Within HSE06, a neutral Rh vacancy (next to 7 Pt, 4 Rh and 1 Ta) in TaRh6Pt5 (Cmmm) (36-atom cell, from the pure elements) (remark: doubtful: it includes the strain energy of another functional's geometry) is found to have a formation energy of 2.0 eV. intermetallic NiPdAl₂Pb₂ (#115) was studied in r2SCAN, where its volume equals 20 Å³ per atom. Within optB88-vdW, a (001) film of MgTaGe (magnesium tantalum germanide) (film thickness ~14 Å, plane indexed on the ordered lattice, Al replacing the outermost Mg atoms) is found to have a calculated band gap of 0.0 eV. Si_B in NaBC (#194) (sublattice concentration 1/18) was studied in optB88-vdW (remark: doubtful: it includes the strain energy of another functional's geometry), where its substitution energy equals 2.0 eV. Ta₄C₂SeS₃ (#6) was studied in r2SCAN+D3(BJ), where its formation energy equals -1.1 eV per atom. Within r2SCAN, the (110) face of intermetallic ZrAg₂In (#225) (film 4.7 angstroms in thickness) is found to have a surface energy of 1.1 J/m². The (100) face of intermetallic Ni₅In (#65) (film 7.3 angstroms in thickness) was studied in AM05, where its magnetic moment equals 0.3 μB per atom. Within TASK, Al₂BiSbO₈ (#65) is found to have a hole mass (harmonic mean over directions) of 1.376 m_e. Within HSE12s, L12 TiPd₃ is found to have a density of states within about 0.4 eV of the Fermi level of 0.534 states/eV per atom. The (110) surface of Y2PdAg (P4/mmm) (19.8 Å film) was studied in PET-MAD-S 1.6 (machine-learned potential), where its surface energy equals 1.1 J/m². Measurements on MgZn2O3 (alloy, P63mc) find a band gap of 3.99 eV (film, optical transmission). MgZn2O3 (P-3m1) was studied in HSE06, where its calculated widest gap near the Fermi level equals 3.430 eV and its calculated gap between filled and empty levels equals 3.430 eV. Within HSE06, Fe substituting for Mn in In2MnZnF6 (Fm-3m) (1 in 4) (remark: doubtful) is found to have a calculated widest gap near the Fermi level of 3.034 eV. Within SevenNet-0 (machine-learned potential), HfAg5 (P4/mmm) is found to have a bulk modulus of 90 GPa. Within MACE-MPA-0+D3(BJ) (machine-learned potential), Na₄Zn₂TiSnS₂Se₆ (#8) is found to have a bulk modulus of 33 GPa. The (101̄0) face of intermetallic TaIrRh (#194) (film 15.2 angstroms in thickness) was studied in HSE06, where its calculated band gap equals 0.0 eV. Within HSE06, Ti₂Ta₂N₃ (titanium tantalum nitride) (#69) is found to have a density of states within about 0.4 eV of the Fermi level of 0.345 states/eV per atom. uranyl fluoride (#166) was studied in HSE06+D3(BJ), where its calculated band gap equals 5.0 eV. A neutral Al vacancy (next to 2 Al) in Y3CuAl3 (P-1) (28-atom cell, from the pure elements) was studied in r2SCAN, where its formation energy equals 2.1 eV. Within r2SCAN+SOC, Al substituting for Ga in Cu2Ga2Se3Te (C2) (1 in 8) is found to have a calculated widest gap near the Fermi level of 0.594 eV and a calculated gap between filled and empty levels of 0.594 eV. Within LDA, La₂Y₂LuP₅ (lanthanum yttrium lutetium phosphide) (#12) is found to have a density of states within about 0.4 eV of the Fermi level of 0.152 states/eV per atom. Within SevenNet-0 (machine-learned potential), the (110) face of intermetallic InAl₅ (#123) (film 10.4 angstroms in thickness) is found to have a surface energy of 0.5 J/m². Within HSE06, the (101) surface of ZrRh5Al4 (P4/mmm) (8.7 Å film) is found to have a calculated band gap of 0.0 eV. Within PBEsol, CaMg₃F₈ (calcium magnesium fluoride) (#221) is found to have an electron effective mass of 0.50 electron masses. Neutral Ga_Al (site 2 of 2) in GaAlSb₂ (gallium aluminum antimonide) (#21) (supercell size: 24 atoms, reference: pure elements) was studied in PBEsol, where its formation energy equals 0.0 eV.